Task: estimate the GGA-PBE result for BaFeSTe in Pmm2 (remark: doubtful).
Answer: volume 28 Å³ per atom

Task: estimate the GFN1-xTB (tight binding) result for W₂MoVS₈ in Pmm2, No. 25 (-1.5% biaxial strain in the (010) plane).
Answer: volume 16 Å³ per atom

Q: What does GFN1-xTB (tight binding) give for CSi5 in I-4m2?
A: The volume is 18 Å³ per atom.

Q: What does PET-OMat-S (machine-learned potential) give for ordered WTiSi₁.₅Ge₀.₅ in Pmm2, No. 25 (+1% biaxial strain in the (010) plane)?
A: The volume is 15 Å³ per atom.

Q: What does r²SCAN give for dhcp Au?
A: The volume is 18 Å³ per atom.
In experiments on Au (Fm-3m), the volume is 16.96 Å³/atom (diffraction).

Q: What does r²SCAN give for LaPt₅ in P6/mmm, No. 191?
A: The volume is 19 Å³ per atom.
As measured, it has a volume of 18.42 Å³/atom (diffraction).

Q: What does PBE+D3(BJ) give for GeTe₂ in P4₂/nmc, No. 137?
A: The volume is 31 Å³ per atom.

Q: What does rev-vdW-DF2 give for SnCdO₂ in Aem2, No. 39?
A: The volume is 16 Å³ per atom.

Q: What does LAK give for Heusler TiNi₂Al?
A: The volume is 13 Å³ per atom.

Task: estimate the r²SCAN result for cubic ZnTe.
Answer: volume 28 Å³ per atom
In experiments on ZnTe (F-43m), the volume is 28.08 Å³/atom (diffraction).

Task: estimate the MACE-MPA-0 (machine-learned potential) result for B19 TiAu martensite.
Answer: volume 17 Å³ per atom
As measured, TiAu (Pm-3m) has a volume of 17.23 Å³/atom (diffraction).

Q: What does GGA-PBEsol give for ordered CaS₀.₅Se₀.₅ in R3̄m, No. 166?
A: The volume is 24 Å³ per atom.

Q: What does SevenNet-l3i5 (machine-learned potential) give for NaAgPdH₄ in P4₂/mmc, No. 131 (remark: doubtful: it relaxed to a cell whose proportions differ from the given one's by over 8%)?
A: The volume is 12 Å³ per atom.

Task: estimate the GGA-PBE result for SnSi5C6 in P3m1 (+1.6% uniaxial strain along [0001]).
Answer: volume 12 Å³ per atom

Task: estimate the EAM (force field) result for MoCu in R-3m.
Answer: volume 15 Å³ per atom

Q: What does PET-MAD-S 1.6 (machine-learned potential) give for InGaP2 in P3m1?
A: The volume is 23 Å³ per atom.

Q: What does GGA-PBEsol give for Ba₂CuO₂Cl in R3̄m, No. 166 (-1% biaxial strain in the (0001) plane)?
A: The volume is 24 Å³ per atom.
In the lab, unstrained Ba2CuO2Cl (R-3m) shows a volume of 24.99 Å³/atom (diffraction).

Q: What does MACE-MPA-0 (machine-learned potential) give for CaCuSnO₄ in I4mm, No. 107 (at 1.5 GPa)?
A: The volume is 12 Å³ per atom.

Q: What does r2SCAN+D3(BJ)-ATM give for rock-salt MgTe (started as P3121)?
A: The volume is 26 Å³ per atom.
As measured, MgTe (P63mc) has a volume of 33.00 Å³/atom (diffraction).

Task: estimate the LDA result for Pb₃ZrTi₂O₉ in P4/mmm, No. 123.
Answer: volume 13 Å³ per atom

Q: What does GFN1-xTB (tight binding) give for In₂GaP₃ in P3m1, No. 156 (+1.5% uniaxial strain along [0001])?
A: The volume is 25 Å³ per atom.

Q: What does GGA-PBE give for GeSi4C5 in Cm (at 8 GPa)?
A: The volume is 10 Å³ per atom.

Q: What does GGA-PBE give for TiNb2N3 in Immm (+2% uniaxial strain along [001])?
A: The volume is 10 Å³ per atom.

Task: estimate the PET-OMat-S (machine-learned potential) result for Sn₂Si₄C₅Ge in Pm, No. 6.
Answer: volume 14 Å³ per atom

Task: estimate the GGA-PBEsol result for Ag2GeS3 in Cc.
Answer: volume 22 Å³ per atom
Experiment gives Ag2GeS3 (Cmc21) a volume of 22.06 Å³/atom (diffraction).

Task: estimate the GFN1-xTB (tight binding) result for Sn₅Ge in F222, No. 22.
Answer: volume 21 Å³ per atom

Task: estimate the WC result for CuInTe2 in I-42d.
Answer: volume 30 Å³ per atom
Experimentally, it has a volume of 29.33 Å³/atom (diffraction).

Q: What does LDA give for fcc In?
A: The volume is 25 Å³ per atom.
As measured, In (I4/mmm) has a volume of 26.02 Å³/atom (diffraction).

Task: estimate the revTPSS result for B1 PbSe.
Answer: volume 29 Å³ per atom
Measurements on it find a volume of 28.45 Å³/atom (120 K, diffraction).

Task: estimate the GGA-PBEsol result for CoPt₂Al in R3m, No. 160.
Answer: volume 14 Å³ per atom

Task: estimate the LDA result for hcp Ag in P6₃/mmc, No. 194.
Answer: volume 16 Å³ per atom
Experimentally, Ag (P63/mmc) has a volume of 17.81 Å³/atom (diffraction).

Task: estimate the r2SCAN+rVV10 result for BAs in P63/mmc.
Answer: volume 12 Å³ per atom
Experimentally, BAs (F-43m) has a volume of 13.63 Å³/atom (diffraction).